Calculated properties

Ni2AlSb (P4mm), +3% biaxial strain in the (100) plane, other dimensions held
functional: PBE
density of states within about 0.2 eV of the Fermi energy: 0.436 states/eV per atom
Fermi-surface average of v<sub>F</sub>: 4.758 10⁵ m/s
⟨σ<sub>∥</sub>⟩ (tension positive): 6.810 GPa

cubic ordered Hf<sub>0.25</sub>Zr<sub>0.75</sub>C (Pm-3m, #221)
functional: PBEsol
ΔH<sub>f</sub>: -0.96 eV/atom

hexagonal AlTaN<sub>2</sub> (P-6, #174)
functional: SevenNet-0 (machine-learned potential)
ΔH<sub>f</sub>: -0.84 eV/atom

cubic Hf<sub>5</sub>SiN<sub>8</sub> (F-43m, #216)
functional: PBE
remark: without LO-TO splitting
highest-frequency Γ mode without LO–TO splitting: 822 cm-1

cubic InPdAu (F-43m, #216)
functional: PBEsol
volumetric mass density: 11.34 g cm⁻³
mean NN distance: 2.709 Å
a-axis lattice constant: 6.257 Å
average Pd-site bond length (4 nearest neighbors): 2.709 Å

PbPN3 (Amm2), on the lattice of MoPN3
functional: PBEsol
density of states within about 0.2 eV of the Fermi energy: 0.053 states/eV per atom

PtPdSe<sub>2</sub>S<sub>2</sub>, free-standing 2D crystal, uniaxial Δa/a<sub>0</sub> = +2.25%, with a the shortest lattice vector
functional: PBE
computed minimum direct band gap: 1.348 eV

tetragonal RbCs<sub>2</sub>I<sub>3</sub> (I4/mmm, #139), ε_[001] = -1.5%, uniaxial
functional: PBE
mean atomic volume: 58.5 Å³ per atom

Hg4Te2SeS (Cm), on the lattice of In4Te2SeS
functional: vdW-DF
conduction-band effective mass: 0.76 m_0

monoclinic CdCaI<sub>4</sub> (C2/m, #12)
functional: PBE+D3(BJ)
Hill shear modulus: 7.98 GPa
isotropic Young's modulus in the Voigt–Reuss–Hill (VRH) scheme: 20.44 GPa

cubic cadmium thioindate
functional: optB88-vdW
conduction-band effective mass: 0.09 m_0
experiment: electron mass 0.18 m_e

YGa3N4 (Pm-3m), on the lattice of YSc3N4
functional: PET-OMAD-S (machine-learned potential)
Hill shear modulus: 95.21 GPa
isotropic Young's modulus in the Voigt–Reuss–Hill (VRH) scheme: 226.5 GPa
elastic constant C<sub>11</sub>: 200.4 GPa
elastic constant C<sub>12</sub>: 82.01 GPa
elastic constant C<sub>44</sub>: 130.9 GPa

hexagonal ReMoTe<sub>4</sub> (P-6m2, #187), P = 1.5 GPa
functional: PBEsol
density of states within about 0.2 eV of the Fermi energy: 0.609 states/eV per atom
maximum spin magnetic moment on a single atom: 0.003 μB

Na3PaF8 (I4/mmm)
functional: r²SCANh
computed minimum direct band gap: 6.107 eV

orthorhombic Pt<sub>2</sub>HfLa (Amm2, #38)
functional: SCAN
density of states within about 0.2 eV of the Fermi energy: 0.563 states/eV per atom
Fermi-surface average of v<sub>F</sub>: 4.790 10⁵ m/s

thortveitite (scandium pyrosilicate) (C2/m, #12), under biaxial strain of -2% in the (001) plane
functional: PBEsol
mean atomic volume: 11.3 Å³ per atom
experiment: unstrained Sc2Si2O7 (C2/m): volume 11.47 Å³/atom (diffraction)

tetragonal ordered Sc<sub>0.25</sub>Ga<sub>0.25</sub>Al<sub>0.5</sub>N (P-42m, #111), under biaxial strain of +1.6% in the (001) plane
functional: PET-MAD-S 1.6 (machine-learned potential)
E<sub>strained</sub> − E<sub>unstrained</sub>: 3.976 meV per atom
⟨σ<sub>∥</sub>⟩ (tension positive): 3.338 GPa

rhombohedral Ca<sub>3</sub>SbPO<sub>8</sub> (R3m, #160)
functional: SevenNet-0 (machine-learned potential)
lowest zone-center optical phonon frequency (negative if imaginary): -192.3 cm-1

monoclinic Ni<sub>3</sub>Co<sub>2</sub>Si<sub>10</sub> (C2/m, #12)
functional: LDA
density of states within about 0.4 eV of the Fermi energy: 0.188 states/eV per atom

HfSiO4 (Cmmm)
functional: LDA
computed band-gap energy: 1.65 eV
experiment: HfSiO4 (amorphous): band gap 6.0 eV

NaHTeO4 (P21/c)
functional: LAK
remark: doubtful
hole eff. mass (directional harmonic avg.): 4.729 m_0

cubic TiGe (F-43m, #216), at the lattice parameters of SnGe
functional: PBE
remark: without LO-TO splitting
highest-frequency Γ mode without LO–TO splitting: 184 cm-1

orthorhombic Ni<sub>2</sub>RuSi<sub>6</sub> (Immm, #71)
functional: PET-OMat-S (machine-learned potential)
lowest zone-center optical phonon frequency (negative if imaginary): 109.5 cm-1

Nb2O3Se (P3m1), +1.5% biaxial strain in the (0001) plane
functional: LDA
density of states within about 0.2 eV of the Fermi energy: 0.994 states/eV per atom

monoclinic NiCoRuGe<sub>6</sub> (C2/c, #15)
functional: MACE-MPA-0 (machine-learned potential)
ΔH<sub>f</sub>: -0.15 eV/atom

orthorhombic Ni<sub>2</sub>OSBr<sub>2</sub> (Pmm2, #25), P = 4.5 GPa
functional: r²SCAN+rVV10
magnetization M: 0.33 μB/atom

orthorhombic ordered Ga<sub>0.5</sub>Al<sub>0.5</sub>P<sub>0.5</sub>As<sub>0.5</sub> (Pmm2, #25), ε_[010] = -1.6%, uniaxial
functional: WC
conduction-band effective mass: 0.32 m_0

GeZrO3 (I4/m), at 1.5 GPa
functional: r²SCAN+rVV10
remark: doubtful
hole eff. mass (directional harmonic avg.): 1.335 m_0

cubic strontium monosulfide (Fm-3m, #225), at the lattice parameters of SrSe
functional: PBEsol
computed band-gap energy: 2.54 eV
experiment: unstrained SrS (Fm-3m): band gap 4.1 eV

monoclinic PtPdTe<sub>2</sub> (C2/m, #12)
functional: PBE+D3(BJ)
a-axis lattice constant: 13.11 Å
length of lattice vector b: 3.988 Å
unit-cell edge length c: 6.885 Å
volumetric mass density: 10.43 g cm⁻³
mean NN distance: 2.603 Å
cell angle beta (conventional cell): 100.0 degrees

monoclinic ordered In<sub>0.5</sub>Ga<sub>0.5</sub>Te<sub>0.5</sub>Se<sub>0.5</sub> (P2/m, #10)
functional: PBEsol
computed band-gap energy: 0.00 eV

Pt2Ni2SiGe3 (Pm), +1.5% biaxial strain in the (010) plane
functional: PBEsol
density of states within about 0.2 eV of the Fermi energy: 0.309 states/eV per atom
E<sub>strained</sub> − E<sub>unstrained</sub>: 3.485 meV per atom
⟨σ<sub>∥</sub>⟩ (tension positive): 2.655 GPa